First-principles data

| Compound | Space group | Case | Theory | Remark | Volume per atom [Å³ per atom] | measured |
|---|---|---|---|---|---|---|
| wurtzite AlAs | - | -1.2% axial strain in the [0001] direction | r2SCAN | - | 22.7 | unstrained AlAs (F-43m): volume = 22.67 Å³/atom (diffraction) |
| intermetallic Hf3Rh2Pt | P4/mmm | - | rev-vdW-DF2 | - | 17.5 | - |
| WZnAl2 | I-4m2 | at 10 GPa | PET-MAD-S 1.6 (machine-learned potential) | - | 13.7 | - |
| In3Al2P2Sb3 | R3m | - | HSE06 | - | 28.8 | - |
| TiTaNb2 | F-43m | - | PBEsol | - | 17.2 | - |
| intermetallic Ta2V3W | R-3m | - | OFR2 | - | 15.3 | - |
| MgZnSi (magnesium zinc silicide) | F-43m | - | r²SCAN+D4 | - | 18.3 | - |
| LaRhAl4Si2 (lanthanum rhodium aluminum silicide) | P4/mmm | - | PBEsol | - | 17.9 | - |
| intermetallic AuSn2 | Pnnm | - | MACE-MPA-0 (machine-learned potential) | doubtful: it relaxed to a cell whose proportions differ from the given one's by over 8% | 26.6 | AuSn2 (Pbca): volume = 23.88 Å³/atom (diffraction) |
| LiY2AuO2Te2 | P-4m2 | - | HSE06 | - | 19.7 | - |
| intermetallic MoNi2Ru | P4/mmm | - | r²SCAN+SOC | - | 12.5 | - |
| Sr2Y2O5 (strontium yttrium oxide) | C2/m | - | r2SCAN | - | 16.0 | - |
| InGa5ScSb7 (indium gallium scandium antimonide) | R3m | - | PET-OMat-S+D3(BJ) (machine-learned potential) | - | 30.5 | - |
| intermetallic RbNaAuBi | Ama2 | - | LDA | - | 30.9 | - |
| ordered AlSb0.5As0.5 | P-4m2 | SL with (m, n) = (3, 3) | r2SCAN | - | 26.0 | - |
| intermetallic CaMgZn2Cd | I-4m2 | - | HSE03 | - | 22.7 | - |
| MgZnSn2As4 (magnesium zinc tin arsenide) | I-4 | - | HSE12s+SOC | - | 26.5 | - |
| CuInPbTe3Se | P1 | - | PBEsol | - | 30.8 | - |
| intermetallic LaHgHfBi3 | P2_1/m | - | HISS | - | 29.2 | - |
| Ba2CrSbO6 | Fm-3m | +1.5% equibiaxial strain in (111) | PBEsol | - | 13.2 | - |
| 1T-WS2 | - | - | r²SCAN+rVV10 | - | 18.1 | WS2 (R3m): volume = 17.74 Å³/atom (diffraction) |
| Sr3CuAg2As3 (strontium copper silver arsenide) | R32 | -1% equibiaxial strain in (10-10) | PET-OMAD-S (machine-learned potential) | - | 23.3 | - |
| In4BAsP2Sb2 | Cm | - | PBEsol | - | 25.8 | - |
| intermetallic NiIn2 | Fm-3m | - | r2SCAN | - | 19.5 | - |
| Ca5AsP7 | Cm | - | r2SCAN | - | 22.8 | - |
| Y2Rh3Si | R-3m | - | r²SCAN+SOC | - | 17.2 | - |
| AlScGe2O7 | C2 | - | SevenNet-l3i5 (machine-learned potential) | - | 11.7 | - |
| intermetallic NbMo | Cmmm | - | PBEsol | - | 16.3 | - |
| Ga3P2As | Imm2 | - | PBEsol | - | 20.9 | - |
| ordered Ga0.4Al0.6As | Cm | at 2 GPa | PET-OMat-S (machine-learned potential) | - | 23.0 | - |
| intermetallic Ca2Pt5AuAl4 | Cmmm | - | r²SCAN+D3(BJ)-ATM | - | 17.7 | - |
| K2Na4BiAs (potassium sodium bismuth arsenide) | Pmm2 | - | PBEsol | - | 32.3 | - |